According to PBEsol, ZnRhTe (F-43m) has an E_f of -0.28 eV/atom.
According to MACE-MPA-0 (machine-learned potential), PdZn8 (I4/mmm) has a B0 of 81 GPa.
According to PBEsol, CdZn3Se4 (I-42m) has a modulus of rigidity (Hill average) of 24.46 GPa, an E_Hill of 64.84 GPa, an elastic stiffness constant C11 of 82.29 GPa, an elastic stiffness constant C12 of 52.10 GPa and an elastic stiffness constant C13 of 51.90 GPa.
At the MS-PBEl level, Co3CuAl4 (Pmmm) shows a DOS near EF (about ±0.2 eV) of 0.283 states/eV per atom, a spin polarization around the Fermi energy of 16.11 % and a largest local magnetic moment (spin contribution) of 0.914 μ_B.
According to HSEsol+SOC, GaSb (Fm-3m) has an average volume per atom of 22.9 Å^3/atom.
At the PBEsol level, La2NiTiO6 (R-3) (remark: not the ground state; doubtful) shows a harmonic average of the effective mass of holes over crystal directions of 0.878 m0.
In experiments on C18H8B2N4O4 (P-1) at ambient pressure, the volume is 11.64 Å³/atom (173 K, diffraction). According to r2SCAN+D3(BJ), C18H8B2N4O4 (P-1) (pressure: 1 GPa) has an average volume per atom of 10.3 Å^3/atom.
At the LDA level, ZrP2O6H2 (P-3m1) (+0.8% (0001) biaxial strain) shows a harmonic average of the effective mass of holes over crystal directions of 1.886 m0.
According to PBEsol, AgCu2Cl4 (P-42m) (pressure: 1 GPa) has an average volume per atom of 21.7 Å^3/atom.
According to HSE06, AgInOS (P2_1/c) (lattice parameters set to AgGaOS values) has a calculated minimum direct band gap of 1.318 eV and a median optical transition energy E_med of 5.655 eV.
According to HSE06, Ru3Ir2Ni2 (R-3m) (+2% (10-10) biaxial strain, out-of-plane dimension fixed) has a calculated energy band gap of 0.00 eV.
According to vdW-DF3-opt2, KAgGe2H6 (Pm) (remark: doubtful: it relaxed to a cell whose proportions differ from the given one's by over 8%) has a harmonic average of the effective mass of holes over crystal directions of 0.626 m0.
According to HSE06, TiTaSTe3 (P3m1) (remark: doubtful: it includes the strain energy of another functional's geometry) has an E_f of -0.75 eV/atom.
At the SCAN+rVV10 level, MnPdN2 (I-42d) shows a DOS near EF (about ±0.2 eV) of 0.771 states/eV per atom.
According to HSE06, Pb3Sn2CdTe6 (C2/m) (pressure: 0.5 GPa) has a longest Cd bond length in the first coordination shell of 3.096 Å and a ΔV/V0 of -1.117 %.
At the r2SCAN level, Cd2ZnS2Se (Cmc2_1) shows an E_f of -0.83 eV/atom.
According to r2SCAN, In3Al2N2P3 (R3m) (-2% biaxial strain in the (0001) plane) has an average volume per atom of 18.7 Å^3/atom.
According to r2SCAN, CuAuIn3 (P2/m) has a DOS near EF (about ±0.2 eV) of 0.360 states/eV per atom.
According to LDA, PtPd3Co4 (I4/mmm) has a net magnetization of 1.09 μ_B/atom.
As measured, unstrained Ag3PS4 (Pmn21) has a band gap of 2.43 eV (powder, diffuse reflectance). According to PBEsol, Ag3PS4 (I-42m) (-2% (001) biaxial strain) has a calculated minimum direct band gap of 1.222 eV.
At the r2SCAN level, Co3PO8 (R-3m) (at 20 GPa) shows a net magnetization of 0.17 μ_B/atom.
At the r2SCAN level, B6As5Sb (Pm) shows a harmonic average of the effective mass of holes over crystal directions of 0.228 m0.
In the lab, SbNS2Cl6 (Immm) at ambient pressure shows a volume of 26.22 Å³/atom (diffraction). According to r2SCAN+D3(BJ), SbNS2Cl6 (Immm) (pressure: 4 GPa) has an average volume per atom of 21.7 Å^3/atom.
According to GW (G0W0 from r2SCAN), Cd2Zn3Se3Te2 (R3m) has a calculated minimum direct band gap of 0.996 eV.
According to r2SCAN, MnGe4S5 (I4) (remark: not the ground state) has a largest local magnetic moment (spin contribution) of 4.455 μ_B.
At the HSE06 level, Hf4Ru3Zn (P4/mmm) (pressure: 2 GPa) shows a DOS near EF (about ±0.2 eV) of 0.147 states/eV per atom.
At the PET-OMat-S (machine-learned potential) level, NaInHfF6 (P312) (remark: without LO-TO splitting) shows a highest phonon wavenumber at q = 0 (without LO–TO splitting) of 561 cm-1.
According to PBEsol, Os4FeGa5 (P4/mmm) has an average volume per atom of 13.3 Å^3/atom.
According to r2SCAN-L, Ti2PbN (R-3m) has an E_f of -0.95 eV/atom.
According to SevenNet-0 (machine-learned potential), TiFeSb (P6_3mc) (remark: doubtful: it relaxed to a cell whose proportions differ from the given one's by over 8%; without LO-TO splitting) has a highest phonon wavenumber at q = 0 (without LO–TO splitting) of 234 cm-1.
At the TASK level, C8H12O4 (P-1) (pressure: 4 GPa) shows a calculated minimum direct band gap of 3.897 eV.
At the PBEsol level, AuGaOS (P2_1/c) shows a harmonic average of the effective mass of holes over crystal directions of 1.914 m0 and a median optical transition energy E_med of 5.277 eV.